Simulation summary

cesium tetrachloroplatinate (Cs₂PtCl₄) (P4/mmm, #123) by DFT (PBE) => computed energy gap 2.12 eV
BiVO$_{4}$ (Cmmm), at the lattice parameters of BiNbO$_{4}$ by vdW-DF-cx => wavenumber of the lowest-lying optical phonon at the Brillouin zone centre (negative if imaginary) -469.0 cm-1
MgLaScO$_{4}$ (I4mm) by DFT (PBE) => computed energy gap 2.73 eV
Ba2CaWO6 (Fm-3m), +1.6% biaxial strain in the (001) plane, other dimensions held by PET-MAD-S 1.6 (machine-learned potential) => ΔE vs. the undeformed cell 6.588 meV/atom, mean in-plane normal stress in the tension-positive convention 4.319 GPa
V$_{2}$O$_{5}$, 2D form, in-plane ε$_{xx}$ = ε$_{yy}$ = +1.5% by r2SCAN meta-GGA => ionization energy 9.10 eV
Ti$_{7}$CN$_{6}$ (R-3m) by DFT-LDA => N(E) within ~0.4 eV of E$_{F}$ 0.396 states/eV per atom
Hf$_{2}$VWSi$_{4}$ (Pmmm) by rev-vdW-DF2 => N(E) within ~0.2 eV of E$_{F}$ 0.680 states/eV per atom
SiTeO$_{4}$ (Cmmm) by HSE06@PBE => computed energy gap 1.18 eV
Ti$_{5}$SnC$_{6}$ (C2/m) by SevenNet-0 (machine-learned potential) => wavenumber of the lowest-lying optical phonon at the Brillouin zone centre (negative if imaginary) 119.3 cm-1
Au$_{2}$AgSn (P-6m2), at the lattice parameters of Au$_{2}$CuSn by DFT (PBEsol) => average distance from each atom to its closest neighbor 2.680 Å, average distance from the Ag site to its 6 nearest neighbors 2.672 Å
InS (I4/mcm), -2.25% uniaxial strain along [110] by DFT-LDA => average lateral strain 0.677 %
CsYCdSe$_{3}$ (Cmcm), +2.4% [010]/[001] shear strain by DFT (PBEsol) => average electron effective mass 0.24 m₀
Y$_{2}$S$_{3}$, 2D form by HSE06@PBE => computed energy gap 3.60 eV
CsLiAu2Cl6 (I-4m2), at 3 GPa by PBEsol+D3(BJ) => cell volume per atom 24.2 Å³/atom
ordered Si$_{0.5}$Ge$_{0.5}$ (I-4m2) by DFT (PBEsol) => computed energy gap 0.00 eV; vs measured: Si0.5Ge0.5 (alloy, amorphous): optical gap = 1.45 eV (film, hydrogenated a-Si,Ge:H, about 50 at.% Ge, glow discharge, Tauc plot)
Na4Co3O6 (Cm) by PBE+U => cell volume per atom 14.5 Å³/atom
ordered Nb$_{0.5}$Ta$_{0.5}$N (P-6m2), (0001) in-plane biaxial strain of -1% by DFT (PBEsol) => N(E) within ~0.4 eV of E$_{F}$ 0.183 states/eV per atom
beta-cristobalite SiO$_{2}$ (I-42d), +1% (001) biaxial strain, out-of-plane dimension fixed by PW91 => ΔE vs. the undeformed cell 0.317 meV/atom, mean in-plane normal stress in the tension-positive convention 0.589 GPa
1T-NiTe$_{2}$ (P-3m1), uniaxial [0001] strain of -3% by PBE+D3(BJ) => N(E) within ~0.2 eV of E$_{F}$ 0.512 states/eV per atom, average Fermi velocity 6.055 10⁵ m/s, uniaxial stress (tension positive) -2.169 GPa
Ag (Cmcm) by r2SCAN meta-GGA (remark: doubtful: it includes the strain energy of another functional's geometry) => structural energy difference ΔE relative to the fcc phase 102.4 meV/atom
CsCl-type ScRu by DFT (PBE) => cell volume per atom 16.5 Å³/atom; vs measured: volume = 16.43 Å³/atom (diffraction)
NiAuSn$_{8}$ (C222) by r2SCAN meta-GGA => cell volume per atom 24.1 Å³/atom
AlBN$_{2}$ (Imm2) by HSE06 hybrid DFT => computed energy gap 3.62 eV
BaSrTi2O6 (Fm-3m), +3.38% shear strain between [001] and [110] by DFT (PBE) => orientationally averaged effective hole mass (harmonic average) 1.184 m₀, ΔE vs. the undeformed cell 5.237 meV/atom, shear stress τ 3.912 GPa